Calculated properties

r2SCAN meta-GGA predicts that Al$_{2}$Ga$_{2}$GeO$_{8}$ (space group C2/m) has a calculated widest gap near the Fermi level of 3.723 eV and a calculated gap between filled and empty levels of 3.723 eV. r2SCAN meta-GGA predicts that a (111) film of Ir (thickness ~11 Å, Ru replacing the outermost Ir atoms) has a density of states within about 0.2 eV of the Fermi level of 1.078 states/eV per atom. WC predicts that TaFeLaKO$_{6}$ (space group P4mm) (remark: not the ground state) has a density of states within about 0.4 eV of the Fermi level of 0.274 states/eV per atom, a spin polarisation near the Fermi level of -41.08 % and a largest spin moment on one atom of 3.216 μB. GGA-PBEsol gives a (100)-oriented surface of MnNaSb (space group P4/nmm) (8.7 Å slab) (remark: not the ground state) a magnetic moment of 1.06 μB per atom. GGA-PBEsol gives HfSi$_{2}$N$_{4}$ (space group Pm) a static dielectric constant of 10.6. GGA-PBE predicts that a (010)-oriented surface of BaPCl (space group Cc) (4.7 Å slab) has a calculated smallest direct gap of 1.293 eV. SevenNet-0 (machine-learned potential) gives ordered KLi$_{4}$Ta$_{0.5}$Nb$_{0.5}$O$_{5}$ (space group P1) a formation energy of -2.26 eV per atom. DFT-LDA predicts that a neutral Si monovacancy (site 6 of 8) in GeSi$_{2}$ (space group Pm) (24-atom simulation cell) has a calculated widest gap near the Fermi level of 0.362 eV and a calculated gap between filled and empty levels of 0.362 eV. DFT-LDA predicts that a (100)-oriented surface of ZrBaGe$_{2}$ (space group Pmn2$_{1}$) (7.8 Å slab) has a surface energy of 0.79 J/m². GGA-PBEsol predicts that a neutral Ag monovacancy (next to 8 Li and 4 Sb) in BiLi$_{4}$Ag$_{2}$Sb (space group P4/nmm) (32-atom simulation cell) (remark: doubtful) has a density of states within about 0.4 eV of the Fermi level of 0.192 states/eV per atom. GGA-PBE predicts that the (001) surface of MnP-type NiSi (space group Pnma) (8.4 Å film) has a work function of 4.45 eV. Experimentally, NiSi (Pnma) has a work function of 4.84 eV. revTPSS gives ordered PbTe$_{0.25}$S$_{0.75}$ (space group Pm-3m) (remark: doubtful: the cell and its end members may not have kept one structure) an energy of mixing from PbTe and PbS in the Fm-3m structure of 73.27 meV/atom. r2SCAN meta-GGA predicts that ZrTiGe2Si2 (space group F222) has a formation energy of -0.45 eV per atom. DFT-LDA predicts that a neutral Te monovacancy in PdPTe (space group Cm) (24-atom simulation cell) has a mean outward shift of the defect site's first shell of neighbours of -0.008 Å and a largest shift of a host atom of 0.226 Å. GGA-PBEsol gives NbTa$_{2}$Ge$_{6}$ (space group C222) a density of 10.37 g/cm³, a mean distance to the nearest neighbour of 2.655 Å, a lattice constant a of 4.940 Å, a lattice constant b of 8.560 Å, a lattice constant c of 6.743 Å and a mean distance from Ta to its 10 nearest neighbours of 2.780 Å. GGA-PBEsol predicts that the (11-20) surface of PtSeTe (space group P3m1) (9.8 Å film) has a work function of 4.76 eV. GGA-PBEsol predicts that a (001)-oriented surface of NiPt$_{2}$Te$_{3}$ (space group C2/m) (7.6 Å slab) has a mean distance to the nearest neighbour of 2.487 Å and a distance between the film's outermost nuclei of 7.288 Å. GGA-PBE predicts that a (11-20)-oriented surface of ordered Hg$_{0.5}$Zn$_{0.5}$S$_{0.5}$Se$_{0.5}$ (space group R3m) (4.1 Å slab) has an electron affinity of 4.06 eV. r2SCAN meta-GGA predicts that TiNbRu2 (space group P4/mmm) has a density of states within about 0.2 eV of the Fermi level of 0.677 states/eV per atom and a mean Fermi velocity of 3.790 10⁵ m/s. WC gives Si2GeO6 (space group C222) (remark: doubtful: it includes the strain energy of another functional's geometry) an energy of mixing from SiO2 and GeO2 in the P6222 structure of 3.384 meV/atom. GGA-PBEsol predicts that MnP-type IrSi (space group Pnma) has a lattice constant a of 5.539 Å, a lattice constant b of 3.226 Å, a lattice constant c of 6.281 Å, a density of 13.04 g/cm³, a mean distance to the nearest neighbour of 2.412 Å and a shortest distance between two atoms of 2.412 Å. Measurements on it find a = 5.546 Å (powder, on the paper's own axes) and a density of 13.1 g/cm³. r2SCAN+D3(BJ)-ATM gives P on the Se site in Mo$_{3}$KSe$_{3}$ (space group P6$_{3}$/m) (sublattice concentration 1/12) (remark: doubtful) a substitution energy of 0.73 eV. GGA-PBE predicts that CaZnO2 (space group Cmmm) (remark: doubtful: it includes the strain energy of another functional's geometry) has a formation energy of -2.06 eV per atom. SevenNet-l3i5+D3(BJ) (machine-learned potential) predicts that ordered Sn$_{0.75}$Si$_{0.25}$O$_{2}$ (space group C2/m) has a bulk modulus of 196 GPa.